crystal & symmetry & case & functional & remark & result & observed \\
\hline
Cr1 Hf2 In1 & P4/mmm, tetragonal & uniaxial strain ∥ [100]: +2.4%, transverse dimensions constant & GGA-PBEsol & - & density of states within about 0.2 eV of the Fermi level 0.725 states/eV per atom; mean Fermi velocity 3.185 10⁵ m/s; energy relative to the unstrained cell 6.887 meV/atom; uniaxial stress, positive in tension 4.738 GPa & - \\
Sc4Se5S & Pm & - & HSE & - & theoretical band gap 1.93 eV & - \\
FeIr7 & Fm-3m & at 10 GPa & AM05 & not the ground state; doubtful & density of states within about 0.2 eV of the Fermi level 1.114 states/eV per atom & - \\
Br1 Cd1 Cl5 K1 Sb1 & P1, triclinic & - & PET-MAD-S 1.6+D3(BJ) (machine-learned potential) & - & volume 30.5 Å³/atom & - \\
Au3 Si1 & Cmmm, orthorhombic & - & HSE & doubtful: it includes the strain energy of another functional's geometry & energy of formation 0.22 eV/atom & - \\
α-Ti & P63/mmc & +1% uniaxial strain along [11-20] & GFN1-xTB (tight binding) & - & lowest optical phonon at the zone centre (negative if imaginary) 151.8 cm⁻¹ & - \\
Br6 Cs2 Li1 Sb1 & Fm-3m, cubic & - & PBE0 & - & volume 34.6 Å³/atom & - \\
Hf2 S4 Se6 Sn3 & P3m1, trigonal & - & r2SCAN+D3(BJ) & - & volume 24.6 Å³/atom & - \\
CaIn2SnO6 & R3 & at 6 GPa & r²SCAN & without LO-TO splitting & top optical phonon 649 cm-1 & - \\
Ga2 Ge1 Rb2 Si1 & P-6m2, hexagonal & - & GGA-PBEsol & - & shear modulus (Hill average) 23.89 GPa; Young's modulus (Hill average) 57.73 GPa; elastic constant C11 102.4 GPa; elastic constant C12 26.15 GPa; elastic constant C13 4.99 GPa; elastic constant C33 47.88 GPa & - \\
Cl1 F3 Pd1 Rb2 & Amm2, orthorhombic & +4.5% shear deformation between [001] and [010] & SevenNet-l3i5 (machine-learned potential) & - & energy relative to the unstrained cell 1.813 meV/atom; shear stress 0.525 GPa & - \\
Cu1 Ge1 Zn1 & F-43m, cubic & - & SevenNet-l3i5 (machine-learned potential) & - & volume 16.5 Å³/atom & - \\
SnO & P213 & - & vdW-DF-cx & - & volume 17.9 Å³/atom & SnO (P4/nmm): volume = 17.48 Å³/atom (diffraction) \\
As2 Ba1 O8 Pt1 & C2/m, monoclinic & - & QSGW & - & theoretical band gap 4.81 eV & - \\
Lu1 O6 Sb1 Zr1 & P312, trigonal & - & SevenNet-0 (machine-learned potential) & - & lowest optical phonon at the zone centre (negative if imaginary) 94.66 cm⁻¹ & - \\
Ag2 Ca1 Sn3 & P6/mmm, hexagonal & same cell size and shape as BaAg2Sn3 & HSE & - & theoretical band gap 0.00 eV & - \\